Relaxed structures from a DFT study of interstitial P in MgAl2O4 (Fd-3m)

They can include metastable forms and reference structures, such as a clean host or a free molecule. Learned potentials proposed many of the starting structures, and made any amorphous part.

A periodic cell (Al24Mg12O48P, charge +2, net moment 1 μB), relaxed in HSE06 with forces of up to 0.17 eV/Å left:
85
Lattice="-8.0847 -4.0424 4.0424 -4.0424 4.0424 8.0847 -4.0424 8.0847 -4.0424" pbc="T T T"
Al -4.073 6.084 -2.028
O -6 6.217 -1.909
O -6.079 8.166 -0.194
Al -2.022 2.024 -0.104
O -9.994 3.967 -0.064
O -4.247 6.256 -0.112
O -3.946 1.918 -0.021
Al -8.098 4.051 0.03
Al -6.106 6.007 -0.029
O -6.162 4.164 0.141
O -7.978 5.941 0.143
Mg -7.067 1.007 1.003
Mg -11.149 5.084 0.998
Al -2.022 0.01 1.823
O -3.94 0.129 1.769
O -2.147 1.916 1.785
Al -4.049 2.083 1.798
O -10.246 1.913 1.921
O -6.184 6.109 1.921
Al -6.049 4.05 2.029
O -7.936 4.174 1.964
Mg -6.329 8.413 2.035
O -8.207 -0.115 2.093
O -5.928 2.133 2.122
O -12.286 3.96 2.117
O -4.155 3.97 2.093
Al -8.144 6.039 2.084
O -10.036 6.165 2.153
O -8.25 7.908 2.299
Mg -5.059 -1 3.017
Mg -9.138 3.065 3.02
Mg -4.899 6.919 3.18
O -3.947 2.149 3.74
O -8.213 -1.912 3.897
O -10.022 -0.11 3.883
O -5.883 3.889 3.93
Al -8.132 -0.013 4.017
Al -6.221 2.02 3.994
Al -12.121 4.097 4.006
Al -3.961 4.058 4.041
O -8.252 6.132 4.005
O -10.065 7.969 3.973
O -6.252 0.119 4.121
O -8.046 1.919 4.122
Al -10.153 6.067 4.062
Al -8.182 8.065 4.133
O -6.174 8.194 4.065
P -3.608 0.66 4.192
O -10.281 4.138 4.17
O -12.05 5.961 4.158
O -7.994 9.993 4.181
Mg -11.134 1.044 4.981
Mg -7.066 5.013 5.046
Mg -11.171 9.119 5.052
O -8.012 0.109 5.931
O -6.182 1.892 5.879
O -3.903 4.12 5.937
O -12.23 4.165 5.944
Al -8.13 2.001 6.035
O -10.283 5.911 5.971
Al -6.06 8.086 6.038
O -7.986 8.211 5.969
Al -6.119 -0.01 6.077
O -8.229 3.904 6.116
Al -10.127 4.024 6.055
Al -12.139 6.117 6.092
O -5.934 6.183 6.095
Al -14.138 8.086 6.074
O -10.049 2.132 6.161
O -14.022 6.221 6.248
O -12.226 7.994 6.213
Mg -9.126 -1.041 7.035
Mg -5.024 2.972 7.004
Mg -9.154 7.081 7.02
O -8.195 2.135 7.924
O -10.027 3.92 7.936
Al -8.1 4.035 7.982
O -12.237 6.205 8.024
Al -10.058 2 8.092
O -6.174 4.146 8.066
Al -14.155 6.146 8.149
O -10.168 0.098 8.193
O -11.928 1.844 8.25
O -10.185 1.899 10.003
Al -12.092 2.003 10.12

A periodic cell (Al24Mg12O48P, charge +1), relaxed in HSE06 with forces of up to 0.17 eV/Å left:
85
Lattice="-8.0847 -4.0424 4.0424 -4.0424 4.0424 8.0847 -4.0424 8.0847 -4.0424" pbc="T T T"
Al -4.102 6.067 -1.858
Al -6.066 8.108 -1.932
O -5.971 6.219 -1.744
O -9.752 4.103 -0.157
Al -7.942 4.11 0.004
O -4.122 6.177 -0.009
O -5.926 8.018 0
Al -2.06 2.038 0.058
Al -6.035 6.125 0.116
O -3.97 1.938 0.174
O -6.093 4.195 0.189
O -7.894 6.004 0.166
Mg -11.154 5.023 0.987
Mg -7.017 1.011 1.062
Mg -7.039 9.161 1.102
O -10.291 1.951 1.832
O -3.955 0.124 1.986
O -2.137 1.935 1.96
O -7.925 4.17 1.958
O -6.154 5.967 2.014
Al -8.094 6.089 2.006
O -8.261 -0.105 2.082
Al -4.045 2.021 2.08
Al -6.046 4.065 2.082
O -9.998 6.144 2.073
O -8.234 8.015 2.121
O -5.955 2.165 2.193
O -4.151 3.942 2.216
O -12.239 3.936 2.256
Mg -9.117 3.029 2.987
Mg -5.035 -1.046 3.093
Mg -5.01 7.09 3.087
P -7.815 11.118 3.735
O -8.231 -1.877 3.923
O -10.056 -0.112 3.884
O -8.243 6.236 3.872
O -10.095 7.872 3.88
Al -8.129 0.007 4.033
O -4.151 2.115 3.971
Al -10.117 6.031 3.985
Al -8.201 8.096 4
O -6.222 0.09 4.126
O -8.028 1.893 4.13
Al -6.088 1.974 4.053
O -5.939 3.913 4.114
Al -3.997 3.986 4.075
Al -12.109 4.053 4.123
O -6.24 8.259 4.11
O -10.164 4.135 4.182
O -11.957 5.924 4.16
O -8.771 9.9 4.18
Mg -7.213 5.157 4.926
Mg -10.927 9.216 4.984
Mg -11.1 0.984 5.114
O -8.034 0.085 5.929
O -6.245 1.869 5.927
O -10.108 5.929 5.945
O -8.008 8.221 5.931
Al -6.106 -0.03 6.043
O -11.947 4.161 6.015
Al -11.965 6.104 6.039
Al -13.904 8.121 6.047
Al -6.115 8.111 6.033
Al -8.123 1.964 6.067
O -3.909 3.95 6.066
Al -10.064 4.04 6.079
O -13.797 6.22 6.091
O -12.031 8.029 6.149
O -9.987 2.139 6.209
O -8.071 3.919 6.198
O -5.973 6.043 6.174
Mg -5.88 3.68 6.444
Mg -9.056 -1.035 7.13
Mg -9.094 7.098 7.11
O -8.199 2.136 7.998
O -9.977 3.929 7.995
Al -13.905 6.062 7.996
O -12.094 6.205 7.985
Al -10.088 2.019 8.114
O -10.186 0.113 8.236
Al -8.117 4.051 8.181
O -12.02 1.849 8.278
O -6.262 4.192 8.266
O -10.222 1.903 10.016
Al -12.114 2.054 10.144

A periodic cell (Al24Mg12O48P, net moment 1 μB), relaxed in HSE06 with forces of up to 0.10 eV/Å left:
85
Lattice="-8.0847 -4.0424 4.0424 -4.0424 4.0424 8.0847 -4.0424 8.0847 -4.0424" pbc="T T T"
Al -4.064 6.047 -2.07
O -5.973 6.151 -1.954
O -4.151 6.143 -0.172
O -5.904 7.922 -0.168
Al -2.007 1.962 -0.125
O -9.991 3.94 -0.088
Al -6.07 6.048 -0.051
O -3.934 1.917 0.003
Al -8.085 4.045 0.013
O -6.177 4.163 0.123
O -7.987 5.943 0.136
Mg -7.05 1.033 1.043
Mg -11.168 5.058 0.967
Mg -6.483 8.434 1.649
O -2.036 1.86 1.69
Al -3.969 2.089 1.842
Al -2.01 -0.012 1.942
O -3.91 0.16 1.854
O -10.23 1.879 1.869
O -7.946 4.138 1.948
O -6.202 6.062 1.918
Al -6.04 4.06 2.021
O -4.183 4.065 2.032
O -8.218 -0.1 2.099
O -12.234 3.894 2.074
Al -8.16 6.008 2.058
O -5.877 2.14 2.156
O -10.072 6.094 2.165
O -8.316 7.835 2.246
Mg -9.153 3.032 3.003
Mg -5.012 -0.904 3.102
Mg -4.963 6.973 3.125
O -3.339 2.477 3.546
O -8.225 -1.943 3.863
O -10.037 -0.139 3.86
O -5.875 3.913 3.933
Al -12.139 4.016 3.988
Al -3.94 4.161 3.991
O -8.257 6.093 3.982
O -10.079 7.912 3.978
O -6.202 8.181 4.028
Al -8.179 -0.053 4.058
O -8.07 1.894 4.145
Al -6.237 1.981 4.072
Al -10.166 6.019 4.057
Al -8.17 8.033 4.067
O -7.995 9.962 4.125
O -6.352 -0.003 4.207
O -10.272 4.108 4.167
O -12.058 5.921 4.159
P -4.1 1.473 4.557
Mg -11.079 1.045 4.977
Mg -7.081 4.995 5.043
Mg -11.174 9.101 5.028
O -3.885 4.159 5.916
O -7.98 8.168 5.915
O -8.13 0.054 5.982
O -6.354 1.833 6.04
O -12.133 4.135 5.952
O -10.263 5.914 5.966
Al -6.068 8.067 6.011
Al -6.212 -0.078 6.113
Al -8.184 1.975 6.1
O -8.242 3.91 6.14
Al -10.14 4.028 6.068
Al -12.127 6.081 6.081
O -5.938 6.167 6.078
Al -14.112 8.12 6.079
O -10.054 2.149 6.198
O -13.973 6.198 6.219
O -12.208 7.985 6.213
Mg -5.036 2.951 6.954
Mg -9.139 7.087 7.03
Mg -9.285 -1.108 7.136
O -8.213 2.182 7.991
O -10.008 3.967 7.971
Al -8.072 4.045 8.029
O -12.219 6.185 8.016
O -6.18 4.099 8.073
Al -14.153 6.087 8.083
O -11.94 1.935 8.242
Al -10.052 2.089 8.16
O -10.08 0.27 8.258
Al -12.08 2.036 10.115
O -10.184 1.981 10.069

A periodic cell (Al24Mg12O48P, charge -1), relaxed in HSE06 with forces of up to 0.14 eV/Å left:
85
Lattice="-8.0847 -4.0424 4.0424 -4.0424 4.0424 8.0847 -4.0424 8.0847 -4.0424" pbc="T T T"
Al -4.044 6.013 -2.016
Al -6.02 8.07 -2.002
O -5.907 6.179 -1.898
Al -2.072 1.909 -0.073
O -4.106 6.177 -0.093
O -5.896 7.987 -0.096
O -9.967 3.919 0.035
Al -7.993 4.064 0.004
Al -5.997 6.077 0.01
O -3.9 1.831 0.129
O -6.076 4.19 0.084
O -7.903 6.008 0.081
Mg -11.196 5.124 0.959
Mg -7.011 9.063 1.071
Mg -7.157 1.142 1.303
O -7.839 4.275 1.809
O -10.301 1.849 1.883
O -2.055 1.862 1.913
O -6.084 6.01 1.897
O -3.87 0.105 1.984
Al -3.909 2.055 2.009
O -5.707 2.215 2.048
Al -5.881 4.096 1.994
Al -8.005 6.086 2.013
Al -10.131 8.037 2.046
O -3.935 3.974 2.114
O -8.217 7.956 2.122
O -8.273 -0.22 2.163
O -12.136 3.92 2.157
O -9.959 6.037 2.156
Mg -9.623 3.614 2.467
Mg -5.041 -0.985 3.063
Mg -4.991 7.029 3.117
P -7.975 2.52 3.562
O -8.271 -1.971 3.913
O -10.151 -0.319 3.861
O -5.707 4.041 3.873
O -8.182 6.151 3.931
O -9.989 7.928 3.95
Al -5.881 2.044 4.033
O -4.035 2.12 3.968
Al -3.912 4.07 4.036
Al -8.181 -0.123 4.085
Al -12.117 4.041 4.125
Al -10.099 6.043 4.117
Al -8.087 8.043 4.054
O -6.185 8.153 4.149
O -7.997 9.95 4.131
O -6.229 0.08 4.184
O -10.287 4.181 4.245
O -12.024 5.959 4.247
O -8.808 1.5 4.61
Mg -7.176 4.773 4.931
Mg -10.871 1.098 4.997
Mg -11.075 9.054 5.112
O -8.015 8.147 5.932
O -6.232 1.868 5.973
O -3.895 4.101 6.013
O -12.035 4.169 6.045
O -10.204 5.952 6.028
O -7.923 -0.067 6.088
O -6.014 6.012 6.105
Al -12.107 6.052 6.147
Al -6.114 7.984 6.058
Al -14.137 8.076 6.147
Al -8.159 1.96 6.247
Al -10.133 4.04 6.205
O -14.023 6.177 6.245
O -12.224 7.974 6.24
O -8.248 3.878 6.322
O -10.118 2.188 6.443
Mg -5.074 2.986 7.07
Mg -9.029 7.024 7.132
Mg -9.122 -1.066 7.17
O -12.219 6.183 8.03
O -8.202 2.102 8.111
Al -14.145 6.012 8.118
O -10.02 3.984 8.184
Al -8.12 4.022 8.191
O -6.161 4.079 8.234
O -10.153 0.113 8.3
O -11.974 1.905 8.295
Al -10.123 2.078 8.254
O -10.225 1.879 10.128
Al -12.196 1.95 10.12

A periodic cell (Al24Mg12O48P, charge -2, net moment 1 μB), relaxed in HSE06:
85
Lattice="-8.0847 -4.0424 4.0424 -4.0424 4.0424 8.0847 -4.0424 8.0847 -4.0424" pbc="T T T"
Al -4.016 6.082 -2.094
O -5.922 6.148 -1.991
O -4.109 6.178 -0.205
O -5.882 7.932 -0.219
Al -2.085 1.926 -0.088
O -9.953 3.964 -0.106
Al -6.008 6.032 -0.077
Al -8.032 4.045 -0.019
O -6.124 4.099 0.006
O -3.952 1.898 0.111
O -7.893 5.902 0.125
Mg -11.076 5.189 0.898
Mg -6.851 9.034 1.023
Mg -7.115 1.046 1.087
O -2.041 1.836 1.751
O -5.973 5.816 1.775
Al -1.987 -0.027 1.92
O -3.917 0.098 1.888
O -10.215 1.958 1.915
Al -5.908 4.019 1.889
O -7.866 4.103 1.915
Al -10.085 0.011 2.045
Al -3.934 2.005 2.045
O -12.181 3.943 2.037
O -4.049 3.923 2.014
O -5.898 2.158 2.146
Al -7.903 5.992 2.08
Al -10.423 7.71 2.123
O -8.192 -0.128 2.192
O -9.869 5.979 2.288
O -7.411 7.688 2.387
Mg -9.158 3.118 2.987
Mg -5.21 7.09 3.003
Mg -5.016 -0.992 3.121
O -8.395 -2.105 3.823
O -3.426 2.354 3.757
O -5.823 4.055 3.771
O -10.041 -0.143 3.917
O -9.942 7.908 3.91
Al -6.35 2.349 4.016
Al -12.121 4.054 3.964
Al -3.912 4.087 3.972
Al -7.949 8.017 4.05
Al -8.194 -0.121 4.068
O -8.112 1.855 4.089
O -12.03 5.971 4.108
Al -10.01 5.976 4.132
O -8.135 6.046 4.073
O -7.941 9.968 4.095
O -10.263 4.12 4.206
O -6.566 -0.824 4.342
O -6.011 8.273 4.291
P -5.09 0.791 4.841
Mg -11.097 1.066 4.995
Mg -11.119 9.095 4.975
Mg -7.01 4.824 5.182
O -6.568 2.803 5.794
O -12.111 4.184 5.935
O -3.894 4.154 5.892
O -7.95 8.205 5.927
O -8.118 0.163 6.046
O -10.299 5.981 5.967
Al -12.146 6.111 6.042
Al -8.21 2.138 6.075
Al -10.254 4.068 6.136
O -6.011 6.183 6.108
O -10.075 2.182 6.196
O -8.468 4.108 6.244
O -13.988 6.241 6.192
O -12.212 8.018 6.157
Mg -5.048 2.972 6.947
Mg -9.044 7.022 7.002
Mg -9.358 -1.089 7.15
O -8.226 2.192 7.966
O -12.206 6.211 7.982
Al -10.131 2.103 8.141
O -10.093 3.96 8.051
Al -8.141 4.061 8.093
O -6.232 4.067 8.128
Al -14.111 6.093 8.091
O -10.103 0.291 8.232
O -12.029 1.956 8.174
O -10.224 1.963 10.031
Al -10.083 0.067 10.109
Al -12.16 2.003 10.079

A periodic cell (Al24Mg12O48P, charge -3), relaxed in HSE06 with forces of up to 0.14 eV/Å left:
85
Lattice="-8.0847 -4.0424 4.0424 -4.0424 4.0424 8.0847 -4.0424 8.0847 -4.0424" pbc="T T T"
Al -3.965 5.971 -2.036
O -5.91 6.058 -1.982
Al -6.052 7.964 -2.025
O -9.888 3.896 -0.172
O -4.089 6.018 -0.152
Al -2.02 1.972 -0.06
Al -5.943 5.92 -0.097
O -5.931 7.817 -0.133
Al -7.965 3.998 -0.035
O -6.038 4.023 0.013
O -7.8 5.865 0.045
O -3.903 1.842 0.082
Mg -11.397 4.693 0.71
Mg -6.916 9.058 0.958
Mg -7.049 1.033 1.05
O -7.706 4.009 1.843
O -5.942 5.826 1.774
O -3.91 0.032 1.942
O -2.096 1.807 1.887
O -10.112 1.934 1.91
Al -5.887 3.941 1.942
Al -3.958 1.936 2.034
Al -7.784 6 2.021
O -8.138 -0.151 2.116
O -5.822 2.055 2.124
O -12.282 3.79 2.134
O -4.009 3.846 2.124
P -9.986 5.803 2.118
O -8.041 8.034 2.119
Al -10.006 8.096 2.224
Mg -9.106 3.249 2.967
Mg -5.079 6.927 3.093
Mg -5.053 -1.078 3.184
O -11.473 7.898 3.397
O -10.074 -0.223 3.753
O -7.489 6.215 3.8
O -8.234 -1.942 3.88
O -5.82 3.847 3.924
Al -8.126 0.017 3.988
O -7.924 2.037 4.047
Al -6.062 1.979 4.03
O -4.087 2.054 3.956
Al -7.779 7.994 4.013
Al -12.099 3.9 4.069
Al -3.964 3.964 4.056
Al -10.567 6.487 4.134
O -6.238 0.131 4.186
O -9.482 7.982 4.236
O -5.961 8.272 4.161
O -7.836 10.053 4.162
O -10.317 3.818 4.307
O -12.269 5.737 4.272
Mg -11.095 9.036 4.915
Mg -6.986 4.915 5.035
Mg -10.868 0.95 5.06
O -8.725 0.336 5.601
O -10.28 5.928 5.9
O -7.775 8.155 5.935
O -6.245 1.845 5.993
Al -8.202 2.001 6.033
O -3.886 4.081 6.016
Al -14.066 8.037 6.049
Al -10.173 4.015 6.079
O -12.08 4.078 6.075
Al -12.196 5.937 6.12
O -5.894 6.071 6.119
O -12.175 7.907 6.149
O -8.217 3.927 6.166
O -14.034 6.144 6.217
O -10.11 2.2 6.324
Mg -8.988 7.013 6.919
Mg -9.053 -1.003 6.993
Mg -5.038 2.903 7.056
O -8.229 2.195 7.998
O -9.993 3.979 8.022
O -12.171 6.158 7.977
Al -10.095 2.028 8.141
Al -8.099 4.016 8.087
Al -14.058 6.088 8.117
O -10.201 0.067 8.233
O -6.138 4.079 8.17
O -11.992 1.837 8.252
O -10.188 1.88 10.037
Al -12.111 1.955 10.112
Al -14.052 4.024 10.065

A periodic cell (Al24Mg12O48P, charge +5), relaxed in DD-RSH-CAM with forces of up to 0.14 eV/Å left:
85
Lattice="-8.0847 -4.0424 4.0424 -4.0424 4.0424 8.0847 -4.0424 8.0847 -4.0424" pbc="T T T"
Al -4.01 6.039 -1.982
Al -5.913 8.022 -1.981
O -5.926 6.165 -1.868
O -9.974 3.884 -0.114
O -4.104 6.175 -0.098
O -5.931 7.935 -0.104
Al -2.032 1.929 0.04
Al -8.1 3.94 -0.039
O -8.149 6.059 -0.005
Al -5.937 6.067 0.009
O -6.234 4.211 0.125
O -3.957 1.744 0.203
Mg -11.062 5.014 1.036
Mg -7.066 9.042 1.021
Mg -6.246 0.188 1.501
Mg -7.983 1.848 1.787
O -7.984 4.046 1.919
O -6.248 5.963 1.892
O -2.176 1.799 1.952
O -10.039 1.863 1.978
Al -4.001 2.112 2.048
Al -6.049 4.108 2.011
O -5.966 2.045 2.142
O -4.156 3.941 2.117
Al -10.046 8.025 2.141
O -4.199 -0.187 2.236
O -8.082 -0.146 2.171
O -12.172 3.899 2.169
O -9.954 6.146 2.188
Al -8.093 6.069 2.188
O -8.184 7.942 2.188
Mg -5.025 7.071 3.091
P -4.987 -1.124 3.178
Mg -9.213 3.148 3.271
O -8.207 -1.98 3.944
O -9.996 -0.208 3.943
O -4.124 2.157 3.916
O -5.9 3.967 3.905
O -5.9 -0.201 4.013
O -7.862 1.799 3.999
O -8.203 6.16 4.002
O -9.974 7.965 3.981
Al -8.168 -0.124 4.067
Al -5.977 2.136 4.054
Al -12.126 4.059 4.098
Al -3.98 4.064 4.066
Al -10.128 6.086 4.131
Al -8.072 8.066 4.118
O -10.272 4.225 4.239
O -12.021 5.948 4.211
O -6.175 8.145 4.23
O -7.927 9.967 4.229
Mg -11.107 0.97 5.002
Mg -7.042 5.06 5.04
Mg -11.099 9.067 5.099
O -7.872 0.039 5.863
O -6.104 1.819 5.854
Al -8.008 1.938 5.981
O -9.905 2.052 6.04
O -8.124 3.835 6.049
O -12.001 4.109 5.992
O -3.837 4.17 5.982
O -10.212 5.928 6.017
O -7.959 8.19 6.035
Al -10.116 4.042 6.059
Al -12.101 5.991 6.112
Al -14.104 7.915 6.09
Al -6.122 8.014 6.094
O -14.029 6.095 6.204
O -5.942 6.128 6.209
O -12.244 7.933 6.202
Mg -9.049 -1.061 7.08
Mg -4.995 2.966 7.096
Mg -9.119 7.032 7.15
Al -10.007 1.914 7.846
O -8.119 2.041 7.874
O -9.851 3.771 7.873
Al -7.989 3.925 7.853
O -12.242 6.132 8.005
Al -14.157 6 8.078
O -10.147 0.128 8.242
O -11.872 1.917 8.277
O -6.202 4.054 8.261
Al -12.2 1.955 10.15
O -9.962 2.136 10.308

A periodic cell (Al24Mg12O48P, charge +4, net moment 1 μB), relaxed in DD-RSH-CAM with forces of up to 0.21 eV/Å left:
85
Lattice="-8.0847 -4.0424 4.0424 -4.0424 4.0424 8.0847 -4.0424 8.0847 -4.0424" pbc="T T T"
Al -4.019 6.065 -1.843
O -5.899 6.204 -1.834
Al -6.042 8.07 -1.848
O -9.968 3.939 -0.079
Al -2.011 2.125 0.019
Al -8.001 4.071 0.035
O -4.128 6.212 -0.032
O -5.923 7.999 -0.029
O -3.859 1.796 0.091
O -6.127 4.172 0.143
O -7.938 5.961 0.146
Al -6.039 6.079 0.076
Mg -7.069 1.026 1.047
Mg -11.035 5.179 1.103
Mg -7.059 9.153 1.08
O -3.859 0.049 1.859
O -2.105 1.842 1.869
O -10.236 1.942 1.902
O -7.939 4.17 1.944
Al -10.128 0.07 2.01
Al -4.023 1.974 2.011
Al -6.066 4.038 2.003
O -6.16 5.937 1.973
Al -8.075 6.105 2.014
Al -10.098 8.101 2.04
O -8.254 -0.106 2.106
O -5.923 2.136 2.147
O -4.15 3.903 2.093
O -12.217 3.939 2.17
O -9.963 6.236 2.176
O -8.191 8.022 2.153
Mg -5.03 -1.048 3.043
Mg -9.094 3.052 3.044
Mg -5.044 7.081 3.073
P -8.3 11.682 3.838
O -8.209 -1.879 3.929
O -10.033 -0.106 3.885
O -4.133 2.121 3.904
Al -4.015 3.991 3.88
O -8.251 6.253 3.888
O -9.985 8.022 3.948
Al -6.07 1.928 4.008
Al -8.122 8.065 4.016
Al -8.086 0.019 4.053
O -6.19 0.075 4.125
O -7.996 1.882 4.142
O -5.913 3.901 4.106
Al -12.103 4.071 4.137
Al -10.124 6.105 4.064
O -8.003 10.211 4.136
O -10.194 4.169 4.199
O -11.993 5.961 4.201
O -6.219 8.255 4.158
Mg -7.217 5.214 4.921
Mg -11.092 1.026 5.069
Mg -11.058 9.152 5.079
O -8.013 0.075 5.948
O -6.23 1.843 5.908
O -7.98 8.254 5.919
O -11.995 4.172 6.011
O -10.165 5.937 5.978
Al -8.13 1.928 6.068
Mg -6 3.671 6.138
Al -10.135 4.038 6.072
Al -12.062 6.079 6.099
Al -13.986 8.07 6.096
O -9.992 2.136 6.215
O -8.032 3.901 6.225
O -5.938 6.006 6.2
O -13.972 6.205 6.239
O -12.167 8 6.216
O -4.023 3.926 6.372
Mg -9.095 -1.048 7.109
Mg -9.065 7.08 7.094
O -8.234 2.121 8.005
O -10.045 3.903 7.988
O -12.17 6.212 8.01
Al -10.127 1.974 8.115
O -5.766 3.926 8.115
Al -8.258 3.991 8.123
Al -13.981 6.066 8.119
O -10.279 0.049 8.279
O -12.047 1.796 8.28
O -10.27 1.842 10.033
Al -12.12 2.125 10.127

A periodic cell (Al24Mg12O48P, charge +3), relaxed in DD-RSH-CAM with forces of up to 0.21 eV/Å left:
85
Lattice="-8.0847 -4.0424 4.0424 -4.0424 4.0424 8.0847 -4.0424 8.0847 -4.0424" pbc="T T T"
Al -2.062 4.106 -2.05
Al -4.028 6.095 -1.835
O -5.901 6.218 -1.82
Al -6.03 8.083 -1.806
O -9.818 3.955 -0.088
Al -2.009 2.11 0.008
Al -7.978 4.065 0.036
O -4.136 6.186 -0.002
O -5.947 7.993 0.023
O -3.857 1.804 0.101
Al -6.032 6.081 0.103
O -6.11 4.169 0.165
O -7.913 5.962 0.151
Mg -7.045 1.01 1.041
Mg -11.075 5.084 1.063
Mg -7.071 9.162 1.107
O -3.852 0.051 1.88
O -2.102 1.847 1.88
O -10.255 1.962 1.883
Al -4.018 1.976 2.024
Al -6.056 4.042 2.035
O -7.922 4.167 1.962
O -6.158 5.939 1.998
Al -8.087 6.098 2.012
O -8.265 -0.098 2.079
O -4.144 3.897 2.136
O -9.991 6.199 2.147
O -8.22 8.008 2.127
O -5.918 2.13 2.151
O -12.227 3.955 2.32
Mg -9.103 3.055 3.035
Mg -5.021 -1.056 3.057
Mg -5.04 7.09 3.086
O -8.226 -1.825 3.912
O -10.059 -0.099 3.873
O -4.14 2.112 3.918
Al -4.011 3.981 3.946
O -8.262 6.279 3.877
O -10.012 8.008 3.919
Al -8.107 0.018 4.031
Al -6.079 1.916 4.003
Al -8.147 8.126 3.992
O -6.203 0.07 4.108
O -8.011 1.876 4.127
O -5.933 3.898 4.095
Al -10.127 6.098 4.051
O -6.228 8.277 4.142
O -8.084 10.166 4.059
Al -12.102 4.065 4.16
O -10.176 4.167 4.215
O -11.988 5.962 4.225
Mg -7.23 5.226 4.907
Mg -11.097 1.01 5.092
Mg -11.031 9.162 5.068
O -8.031 0.07 5.935
O -6.252 1.824 5.887
O -7.997 8.276 5.911
O -11.973 4.169 6.028
O -10.14 5.939 5.981
Al -6.081 -0.012 6.057
Al -8.136 1.916 6.059
Mg -6.016 3.649 6.123
Al -10.103 4.042 6.081
Al -12.035 6.081 6.105
Al -13.945 8.082 6.109
O -9.987 2.131 6.22
O -8.044 3.899 6.206
O -5.966 6.05 6.172
O -13.958 6.217 6.239
O -12.116 7.993 6.192
O -4.073 3.938 6.271
Mg -9.081 -1.056 7.117
Mg -9.052 7.09 7.098
P -4.275 3.628 7.863
O -8.22 2.112 7.998
O -10.002 3.897 7.994
O -12.139 6.186 8.002
Al -10.115 1.975 8.119
O -5.868 3.941 8.065
Al -8.192 3.981 8.127
Al -13.971 6.094 8.111
O -10.258 0.051 8.287
O -12.037 1.804 8.281
O -10.258 1.847 10.036
Al -12.13 2.112 10.129

A periodic cell (Al24Mg12O48P, charge +2, net moment 1 μB), relaxed in DD-RSH-CAM with forces of up to 0.13 eV/Å left:
85
Lattice="-8.0847 -4.0424 4.0424 -4.0424 4.0424 8.0847 -4.0424 8.0847 -4.0424" pbc="T T T"
Al -4.077 6.088 -2.03
O -5.999 6.217 -1.901
O -6.094 8.209 -0.239
Al -2.016 2.026 -0.112
O -9.993 3.968 -0.059
O -4.26 6.262 -0.112
O -3.941 1.915 -0.02
Al -8.103 4.05 0.033
Al -6.105 5.977 -0.025
O -6.167 4.153 0.146
O -7.971 5.931 0.141
Mg -7.064 1.006 1.001
Mg -11.153 5.089 0.999
Al -2.012 0.013 1.81
O -3.926 0.135 1.762
O -2.134 1.916 1.751
Al -4.035 2.084 1.793
O -10.252 1.914 1.923
O -6.195 6.107 1.913
Al -6.05 4.029 2.03
O -7.931 4.175 1.968
O -8.211 -0.113 2.094
O -5.921 2.127 2.133
O -12.285 3.956 2.124
O -4.163 3.972 2.087
Al -8.142 6.038 2.093
Mg -6.377 8.439 2.075
O -10.033 6.164 2.162
O -8.26 7.891 2.326
Mg -5.058 -0.996 3.022
Mg -9.139 3.064 3.026
Mg -4.904 6.927 3.16
O -3.885 2.155 3.694
O -8.212 -1.908 3.883
O -10.014 -0.109 3.873
O -5.875 3.87 3.93
Al -8.129 -0.018 4.016
Al -6.24 2.011 3.998
Al -12.118 4.098 4.012
Al -3.956 4.065 4.034
O -8.264 6.12 4.017
O -10.07 7.958 3.987
O -6.258 0.12 4.125
O -8.049 1.915 4.132
Al -10.157 6.065 4.069
Al -8.195 8.058 4.141
O -6.18 8.2 4.074
P -3.554 0.69 4.163
O -10.289 4.136 4.181
O -12.045 5.955 4.155
O -7.997 9.992 4.186
Mg -11.133 1.043 4.98
Mg -7.061 5.009 5.051
Mg -11.179 9.118 5.058
O -8.009 0.111 5.929
O -6.183 1.881 5.88
O -3.897 4.125 5.926
O -12.255 4.176 5.93
Al -8.131 1.995 6.042
O -10.292 5.901 5.973
O -7.987 8.214 5.966
Al -6.115 -0.016 6.086
O -8.224 3.898 6.126
Al -10.108 4.025 6.056
Al -12.145 6.108 6.095
O -5.93 6.188 6.099
Al -14.139 8.091 6.077
O -10.046 2.138 6.159
O -12.235 7.986 6.217
O -14.018 6.23 6.271
Mg -9.132 -1.044 7.034
Mg -5.021 2.974 6.998
Mg -9.152 7.071 7.019
O -8.202 2.137 7.924
O -10.021 3.917 7.929
Al -8.096 4.032 7.987
O -12.243 6.211 8.029
Al -10.062 2.005 8.088
O -6.172 4.145 8.064
O -10.17 0.111 8.193
O -11.933 1.848 8.242
Al -14.157 6.154 8.161
O -10.191 1.901 9.995
Al -12.091 2.011 10.111
Al -14.143 4.047 10.081
